When scheelite-type calcium molybdate in I4$_{1}$/a, no. 88 is calculated with LDA, the average volume per atom is 12.1 A^3/atom. In experiments on CaMoO4 (I41/a), the volume is 12.98 Å³/atom (diffraction).
When L12 TiPd$_{3}$ ((001) plane strained biaxially by +1%) is calculated with WC, the lowest ω$_{opt}$(Γ) (< 0 if imaginary) is 127.5 cm-1.
We ran MACE-MPA-0 (machine-learned potential) on Li$_{2}$CdSnTe$_{2}$Se$_{2}$ in Fmm2, no. 42 and found that its speed of sound (shear waves, polycrystal) is 1.595 km/s and its θ$_{D}$ from the mean sound velocity is 170.5 K.
We ran r²SCAN on Pt2Ag2Zn in I4/mmm and found that its computed band gap E$_{g}$ is 0.00 eV.